Computed values

Calculations on a neutral missing zinc atom in ordered CaHg0.5Zn0.5Se2 in I-42m with r²SCAN yield a change of the net moment by a vacancy of 0.00 μB.
With r²SCAN, we obtain for the (11-22) surface of YAg2Zn3 in P6/mmm a surface energy of 1.29 J/m2.
Calculations on the (1-11) surface of Na4TeO5 in P-1 with r²SCAN yield a semilocal electron affinity of 2.21 eV and a semilocal ionisation energy of 5.11 eV.
With r²SCAN, we obtain for rhombohedral AlBiO3 an energy of formation of -2.27 eV/atom.
With G0W0@r²SCAN, we obtain for HgPbO2 in R-3m (atoms: as cut, against: Si) a calculated band gap by G0W0 of 2.22 eV.
With r²SCAN, we obtain for the (11-21) surface of V2TiB6 in P6/mmm a work function of 4.55 eV.
Calculations on ZnLi2Br4 in Pnma with r²SCAN+rVV10 yield a volume of 24.0 Å³/atom. In the lab, it shows a volume of 24.79 Å³/atom (diffraction).
Calculations on Ni4Li3Si2 in P-3m1 with r²SCAN yield a shear modulus of 61 GPa and a Young's modulus of 155 GPa.
Calculations on In2GeS in I-42d with HSEsol yield a volume of 27.0 Å³/atom.
With HSE06, we obtain for Ga7Fe8AgTe8O48 in P312 (remark: the magnetic order is undecided) a largest atomic moment of 4.14 μB, a magnetisation of 0.27 T and a lead of parallel spins over the best other order of -6 meV per magnetic atom.
Calculations on orthorhombic RuSrO3 with r²SCAN yield a net moment of 0.40 μB/atom. In experiments on RuSrO3 (Pnma), the net moment is 0.324 μB/atom (roughly, extrapolated to 0 K, by SQUID magnetometry, on a single crystal).
With r²SCAN+rVV10, we obtain for Hg2SiS4 in I-42m a volume of 24.2 Å³/atom.
With r²SCAN, we obtain for LaVO4 in P21/c an elongation of the equilibrium shape of 1.49, a flatness of the equilibrium shape of 1.1, a share of the equilibrium shape on its main form of face of 45 %, a mean surface energy of the equilibrium shape of 0.63 J/m², a formation energy of a 5 nm particle of -3.202 eV per atom and a sphericity of the equilibrium shape of 0.876.
Calculations on chalcopyrite InAgTe2 (NM calculation) with HSE06 yield a volume of 34.2 Å³/atom. In the lab, InAgTe2 (I-42d) shows a volume of 33.02 Å³/atom (diffraction).
Calculations on Zn23Gd6 in Fm-3m with r²SCAN+rVV10 yield an energy of formation of -0.34 eV/atom.
With r²SCAN, we obtain for Ba2SrOsO6 in P-1 an elongation of the equilibrium shape of 1.18, a flatness of the equilibrium shape of 1.02, a share of the equilibrium shape on its main form of face of 15 %, a mean surface energy of the equilibrium shape of 0.899 J/m², a formation energy of a 5 nm particle of -2.337 eV per atom and a sphericity of the equilibrium shape of 0.93.
With r²SCAN+rVV10, we obtain for BaInSb in Pnma an elongation of the equilibrium shape of 1.02, a flatness of the equilibrium shape of 1.086, a share of the equilibrium shape on its main form of face of 36 %, a mean surface energy of the equilibrium shape of 0.61 J/m², a formation energy of a 5 nm particle of -0.739 eV per atom and a sphericity of the equilibrium shape of 0.94.
Calculations on ScZrOs2 in Fm-3m with r²SCAN yield a density of 12.67 g/cm³, an energy above competing phases of 6 meV/atom, a cohesive energy of 7.00 eV/atom and a states at Fermi level of 0.49 per eV per atom.
With r²SCAN, we obtain for the (01-18) surface of Zr4CN3 in R-3m (remark: on (01−18), O next to Zr, H to C and Zr) a barrier to splitting adsorbed H2O in r2SCAN of 0.21 eV and a transition-state energy for splitting H2O in r2SCAN of -0.53 eV.
Calculations on Rh3Ni3Ta2 in Pmmm with r²SCAN yield a bulk modulus of 261 GPa.
Calculations on SrFe2O6 in P-31m with r²SCAN+U yield a volume of 12.4 Å³/atom.
Calculations on V3Rb5O10 in P41212 with r²SCAN+U yield a net moment of 0.00 μB/atom.
Calculations on perovskite IrSrO3 with PBEsol yield a bulk modulus of 192 GPa. In experiments on it, the bulk modulus is 187.1 GPa.
With r²SCAN+U, we obtain for FeLa2LiO6 in R-3 a density of 6.43 g/cm³ and an energy above competing phases of -28 meV/atom.